Simulation summary

formula & symmetry & case & method & volume [Å^3/atom] & measured \\
\hline
TaTi3Si2Ge2 & Pmmm, no. 47 & - & PBE & 15.8 & - \\
CaF2-type CoSi2 & - & -2.25% biaxial strain parallel to (111) & GFN1-xTB (tight binding) & 13.4 & unstrained CoSi2 (Fm-3m): volume = 12.87 Å³/atom (diffraction) \\
TaNbC2 & R-3m & -3% biaxial strain in the (0001) plane & PBE & 10.8 & - \\
monoclinic ZrO2 & P21/c, no. 14 & - & rigid-ion Morse (force field) & 11.8 & volume = 11.72 Å³/atom (diffraction) \\
NbTi3Si2Ge2 & Pmmm & - & PBEsol & 15.2 & - \\
Mg6AlSn & P-6m2, no. 187 & +2.25% biaxial strain parallel to (11-20) & r2SCAN & 22.0 & - \\
ZrWO5 & Pmn21, no. 31 & - & PET-OMAD-S (machine-learned potential) & 14.3 & - \\
CuCo5S8 & F-43m, no. 216 & - & PBEsol & 14.1 & - \\